We ran r2SCAN+D3(BJ) on Te2Se (space group P63mc) (external pressure of 6 GPa) and found that its volume is 26.6 Å³ per atom. When Au2SnS3 (space group Cc) is calculated with vdW-DF-C09, the volume is 22.2 Å³ per atom. We ran DFT-PBEsol on PdGaO2 (palladium gallium oxide) (space group P63/mmc) and found that its volume is 11.2 Å³ per atom. When NbCo5 intermetallic (space group Cmmm) is calculated with DFT-PBEsol, the volume is 11.3 Å³ per atom. We ran DFT-PBEsol on SnPbSi4C2Ge4 (space group Cm) (remark: doubtful: it relaxed to a cell whose proportions differ from the given one's by over 8%) and found that its volume is 19.8 Å³ per atom. We ran DFT-r2SCAN on In3AlP2Sb2 (space group Pm) and found that its volume is 28.5 Å³ per atom. We ran DFT-HSE06 on calcium fluoride (CaF2) (space group Fm-3m) and found that its volume is 13.6 Å³ per atom. In the lab, it shows a volume of 13.59 Å³/atom (diffraction). When Ta2Zr2GeSi (space group P4mm) is calculated with DFT-r2SCAN, the volume is 17.9 Å³ per atom. We ran DFT (LDA) on NaAgLiSb (sodium silver lithium antimonide) (space group P63mc) and found that its volume is 20.3 Å³ per atom. When BaAs (barium arsenide) (space group P-6m2) is calculated with PET-OMAD-S (machine-learned potential), the volume is 34.8 Å³ per atom. When CsErS2 (cesium erbium sulfide) (space group R-3m) is calculated with SevenNet-0+D3(BJ) (machine-learned potential), the volume is 27.9 Å³ per atom. We ran PET-MAD-S 1.6+D3(BJ) (machine-learned potential) on Rb4AlGa3Si2Ge2 (space group Imm2) (+1.6% [001] uniaxial strain) and found that its volume is 29.4 Å³ per atom. When Mg2AgGaS4 (magnesium silver gallium sulfide) (space group I-42m) is calculated with r2SCAN+rVV10+SOC, the volume is 21.9 Å³ per atom. When Fe6SnGe (iron tin germanide) (space group P4/mmm) is calculated with HISS, the volume is 13.8 Å³ per atom. When Cs5H3F2 (space group C2/m) (-1.2% (001) biaxial strain) is calculated with r2SCAN+D4, the volume is 28.9 Å³ per atom. When Sr2AgO4 (strontium silver oxide) (space group I4/mmm) is calculated with DFT-HSE06, the volume is 14.4 Å³ per atom. We ran DFT (LDA) on Nb2TeSe3 (space group P3m1) and found that its volume is 21.1 Å³ per atom. We ran MACE-MPA-0 (machine-learned potential) on BaLaZnIn3 (space group P3m1) and found that its volume is 30.4 Å³ per atom. When InAlBAs3 (space group P3m1) is calculated with MACE-MPA-0 (machine-learned potential), the volume is 22.3 Å³ per atom. We ran DFT-PBEsol on ScZrRuPt intermetallic (space group I-4m2) and found that its volume is 17.1 Å³ per atom. We ran DFT-PBEsol on MgScAu2Si2 (magnesium scandium gold silicide) (space group P-6m2) and found that its volume is 17.2 Å³ per atom. We ran DFT-PBEsol on Zr3Nb3SiAs2 (space group P-62m) and found that its volume is 17.7 Å³ per atom. When Hg4SeS2Te (space group Pm) is calculated with DFT (LDA), the volume is 27.8 Å³ per atom. We ran r2SCAN+SOC on HfCu3SeS3 (space group R3m) and found that its volume is 21.6 Å³ per atom.